Simulation summary

Hf2O8SnZr (space group P1, no. 1), +2.4% uniaxial strain along [001], other dimensions held by vdW-DF-C09 → calculated minimum direct band gap 3.188 eV
CuK2Sb (space group Cmcm, no. 63), -2% biaxial strain in the (001) plane by PBE+D3 → calculated minimum direct band gap 1.232 eV
elpasolite Cs2LiLaCl6 (space group Fm-3m), +1.5% shear strain between [001] and [110] by DFT-HSE06 → calculated minimum direct band gap 6.325 eV
Ge2N4Si (space group P21/m, no. 11), +3% uniaxial strain along [001], other dimensions held by PBE0@PBE → calculated minimum direct band gap 4.485 eV
HfO8TiZr2 (space group Cmm2, no. 35), -4.5% biaxial strain in the (001) plane by GW (G0W0@PBEsol) → calculated minimum direct band gap 4.584 eV
GeN2OSi (space group P21, no. 4) by GW (G0W0@PBE) → calculated minimum direct band gap 5.739 eV
C5Ge3 (space group P-43m, no. 215), on the lattice of Si3C5 by DFT-PBEsol → calculated minimum direct band gap 1.576 eV
wurtzite MgTe (space group P63mc, no. 186) by PBE0@PBE → calculated minimum direct band gap 3.821 eV [expt.: band gap = 3.49 eV (β, wurtzite, direct)]
15R-SiC (space group R3m), -0.75% biaxial strain in the (0001) plane by GFN1-xTB (tight binding) → calculated minimum direct band gap 3.104 eV [expt.: unstrained SiC (3C, F-43m): smallest direct gap = 6.0 eV (298 K)]
O6Pb2SnTi (space group Fm-3m, no. 225), -0.75% biaxial strain in the (001) plane by DFT-PBE → calculated minimum direct band gap 2.492 eV
cubic AlP, +0.8% biaxial strain in the (110) plane by GW (G0W0@LDA) → calculated minimum direct band gap 3.639 eV [expt.: unstrained AlP (cubic, F-43m): smallest direct gap = 3.6 eV (4.2 K, at Γ point)]
cubic CaO3Sn by HSE06@PBE → calculated minimum direct band gap 4.589 eV
MgO2Zn (space group P3m1, no. 156), +0.8% uniaxial strain along [0001] by r²SCAN+rVV10 → calculated minimum direct band gap 2.137 eV [expt.: MgO2Zn (alloy, P63mc): band gap = 4.5 eV (film)]
cubic O3PbTi (space group Pm-3m, no. 221) by DFT-r2SCAN → calculated minimum direct band gap 1.924 eV
Ge3O8Si (space group P2, no. 3) by HSE06@PBE → calculated minimum direct band gap 3.845 eV
B1 ClK, at 4 GPa by GW (G0W0@PBE) → calculated minimum direct band gap 8.557 eV [expt.: ClK (Fm-3m) at ambient pressure: band gap = 8.4 eV (direct)]
MoO9W2 (space group Cmmm, no. 65), +1% uniaxial strain along [010] by DFT-PBE (remark: doubtful: the gap is so narrow that the bands may be crossed or inverted) → calculated minimum direct band gap 0.887 eV
GaN2Sc (space group R-3m, no. 166), on the lattice of ScInN2 by WC → calculated minimum direct band gap 1.120 eV
GeSi5 (space group C2/m) by GFN1-xTB (tight binding) → calculated minimum direct band gap 0.224 eV
cubic O3SrTi (space group Pm-3m, no. 221), at 4.5 GPa by DFT-PBEsol → calculated minimum direct band gap 2.192 eV [expt.: O3SrTi (cubic perovskite, Pm-3m) at ambient pressure: smallest direct gap = 3.75 eV (Γ-Γ)]
Sc2TaNbO8 (space group P2) by DFT-HSE06 → calculated minimum direct band gap 5.241 eV
InO3Sc (space group I4/mcm, no. 140) by DFT-PBEsol → calculated minimum direct band gap 1.561 eV
ZrSiO4 (space group F-43m) by GW (G0W0@PBE) → calculated minimum direct band gap 6.900 eV
diamond-cubic Ge (space group Fd-3m, no. 227) by DFT (LDA) → calculated minimum direct band gap 0.304 eV
Pb3SeTe2 (space group P-6m2), on the lattice of Ca3SeTe2 by DFT (LDA) → calculated minimum direct band gap 0.342 eV
Cd2SeTe (space group P-4m2, no. 115) by GW (G0W0@PBE) → calculated minimum direct band gap 1.109 eV
MgSe3Zn2 (space group Imm2, no. 44) by HSE06@PBE → calculated minimum direct band gap 2.855 eV
GeO8SiSn2 (space group C2, no. 5) by DFT-PBE → calculated minimum direct band gap 2.621 eV
Ge4N8SiSn (space group R3m, no. 160), -0.5% biaxial strain in the (0001) plane by HSE06+D3(BJ) → calculated minimum direct band gap 2.828 eV
PtS4Zr (space group P2/m, no. 10) by DFT-PBEsol → calculated minimum direct band gap 0.730 eV
cubic CdCl3Cs by GW (G0W0@PBE) → calculated minimum direct band gap 4.066 eV [expt.: CdCl3Cs (P63/mmc): optical gap = 4.75 eV (optical absorption)]
O4SnZr (space group P-4m2, no. 115) by LAK → calculated minimum direct band gap 2.747 eV